{"compound": "Sr3CoC3N3", "space_group": "P63/m, no. 176", "method": "N12-SX", "theoretical min. direct gap [eV]": 2.048}
{"compound": "Rb2AgNbS4", "system": "thin film exposing the (010) face, t ≈ 14 Å, outermost S atoms replaced with Se", "method": "HISS+SOC", "theoretical min. direct gap [eV]": 2.630}
{"compound": "BaCdOS", "system": "thin film exposing the (11-20) face, thickness t ≈ 8 Å (ordered-cell indices), Sr substitution at the outermost Ba sites", "method": "HSE06", "theoretical min. direct gap [eV]": 3.228}
{"compound": "Sn2GeSe3", "space_group": "P3m1, no. 156", "system": "(11-20) slab, d_slab = 4.1 Å", "method": "HISS", "theoretical min. direct gap [eV]": 2.067}
{"compound": "ordered GaP0.2As0.6Sb0.2", "space_group": "R3m, no. 160", "system": "(11-20) slab, d_slab = 4.0 Å", "method": "GAM", "theoretical min. direct gap [eV]": 1.865}
{"compound": "CuIn2PSe2", "space_group": "I-4m2, no. 119", "system": "(1 0 0) slab, d_slab = 6.2 Å", "method": "HSE12", "theoretical min. direct gap [eV]": 0.325}
{"compound": "MgGaAs", "space_group": "C2, no. 5", "system": "(0 0 1) slab, d_slab = 22.5 Å", "method": "rMGGAC", "remark": "doubtful: the cells may differ in a second way, such as a distortion that only some of them made, so their differences needn't come from the stated change", "theoretical min. direct gap [eV]": 0.968}
{"compound": "KBaHgSb", "space_group": "F-43m", "system": "(110) surface, 14.4 Å film", "method": "r2SCAN", "theoretical min. direct gap [eV]": 0.956}
{"compound": "BiTaO4", "space_group": "Cm, no. 8", "system": "(0 1 0) slab, d_slab = 5.9 Å", "method": "WC", "theoretical min. direct gap [eV]": 3.418, "lab value": "bulk BiTaO4 (P-1): band gap 2.77 eV (powder, UV-visible diffuse reflectance)"}
{"compound": "CsAgSnCl6", "space_group": "P312, no. 149", "system": "(11-20) slab, d_slab = 10.2 Å", "method": "PBEsol", "theoretical min. direct gap [eV]": 1.421}
{"compound": "SrTeO4", "space_group": "C2/c, no. 15", "method": "LDA", "theoretical min. direct gap [eV]": 1.454}
{"compound": "Al2MoO6", "space_group": "P42/mnm, no. 136", "system": "(1 0 0) slab, d_slab = 6.7 Å", "method": "GW (G0W0@r2SCAN)", "theoretical min. direct gap [eV]": 3.185}